Computed values

| Compound | Space group | System | lab value | Theory | Remark | Result |
|---|---|---|---|---|---|---|
| RbKCu2C4 | P-4m2 | - | - | rSCAN | - | average electron effective mass 0.42 m_e |
| CoPt₃ | P4/nmm | lattice fixed to that of CoMn₃ | unstrained Co0.25Pt0.75 (Pm-3m): saturation moment per atom 0.7 μB | DFT-LDA | - | net magnetization 0.18 μ_B/atom |
| WRu₅ | P6̄2m | lattice fixed to that of WAu₅ | - | GGA-PBEsol | - | DOS near EF (about ±0.2 eV) 1.140 states/eV per atom |
| LiNbCoAl | F-43m | - | - | SG4 | doubtful | static dielectric constant κ 45.5 |